DFT results

| compound | symmetry | case | measured | theory | remark | result |
|---|---|---|---|---|---|---|
| POBr$_3$ | Pnma, orthorhombic | (120) facet | - | r2SCAN+rVV10 | - | surface energy 0.15 J/m2 |
| CsAlF$_4$ | P$\bar{6}$2m, hexagonal | - | - | HSE06 hybrid DFT | - | computed least direct gap 9.38 eV |
| CdZn$_2$Se$_3$ | Cc, monoclinic | - | - | DD-r2SCANH with spin-orbit coupling | - | excess of the least direct gap over the band gap by DD-r2SCANH 0.00 eV |
| HgCd$_2$Te$_3$ | Cc, monoclinic | (13$\bar{3}$) facet | - | r2SCAN+rVV10 | - | surface energy 0.33 J/m2 |
| YF$_3$ | Pm$\bar{3}$m, cubic | - | YF3 (Pnma): electronic permittivity = 2.453 (along c, 295 K, polarized infrared reflectance) | HSE06, on the structure from r2SCAN | - | electronic permittivity in HSE06 1.83 |
| Zr$_2$N | P4$_2$/mnm, tetragonal | (221) facet | - | r2SCAN meta-GGA | - | work function 3.15 eV |
| ZrGeTe$_4$ | Cmc2$_1$, orthorhombic | - | - | HSE06+D3 | - | energy of formation -0.63 eV/atom |
| Chevrel-phase NaMo$_6$Se$_8$ | - | - | - | r2SCAN meta-GGA | - | root-mean-square Fermi velocity 1.56 10⁵ m/s; plasma frequency along a 1.46 eV; plasma frequency along b 1.46 eV; plasma frequency along c 1.08 eV |
| Be2TeSe | I-42d | - | - | r2SCAN with independent particles and HSE06's gap | - | Abbe number 18.3; spread of the onset of absorption between polarisations 0.05 eV; electronic permittivity by independent particles 6.29; limiting solar efficiency of a film 500 nm thick 0.0 %; absorption coefficient at 589 nm 0.00 per μm |
| Mg$_2$CdZn$_2$S$_5$ | I$\bar{4}$m2, tetragonal | temperature: 300 | - | DFT (PBEsol) | - | lattice thermal conductivity along c at 300 K by the Boltzmann equation in PBEsol 6.21 W/(m K) |
| half-Heusler HoPtSb | - | - | - | r2SCAN+rVV10 with the gap of HSE06, with independent particles | - | film's extinction coefficient k at 193 nm 2.17; film's refractive index n at 193 nm 2.28; thickness for an optical density of 3 at 193 nm 48 nm |
| Mg2ZnN2 | I4/mmm | - | - | G0W0 with spin-orbit coupling | - | computed band gap 3.13 eV |
| tetragonal SiS2 | I-42d | - | SiS2 (orthorhombic, Ibam): density = 2.02 g/cm³ | HSE06 hybrid DFT | - | computed least direct gap 4.42 eV; density 2.26 g/cm³; energy above competing phases 55 meV/atom |
| FeCo$_2$B | Pnma, orthorhombic | - | - | r2SCAN, for the best-conducting or the mean polarisation | above a zero of ε1 at 0.92 eV that is too damped to count | energy of the lowest plasmon for the best-conducting or the mean polarisation 22.25 eV |
| Fe$_8$Zn | I4/mmm, tetragonal | (100) facet | - | r2SCAN meta-GGA | - | surface energy 2.20 J/m2 |
| Al3SnO6 | R-3 | - | - | r2SCAN meta-GGA | - | volume 10.6 Å³/atom |